With LDA+U, we obtain for baddeleyite-type titanium(IV) oxide(001) (4.9 Å thin film) (remark: doubtful: the cells may differ in a second way, such as a distortion that only some of them made, so their differences needn't come from the stated change) a VBM depth below vacuum of 7.5 eV. In experiments on TiO2 (P42/mnm), the ionisation energy is 7.57 eV (single crystal, (001) face, UPS work function plus XPS valence-band edge).
Calculations on the (100) surface of GaAl2As3 (I-4m2) (4.0 Å film) with HSE06 hybrid DFT yield a VBM depth below vacuum of 6.0 eV.
Calculations on the (11-20) surface of Si3Ge2Sn (P3m1) (6.1 Å film, hydrogen-capped) with DFT (PBE) yield a VBM depth below vacuum of 4.8 eV.
Calculations on SnGe2(11-20) (P3m1, #156) (8.6 Å layer with hydrogen surface passivation) with DFT (PBE) yield a VBM depth below vacuum of 4.5 eV.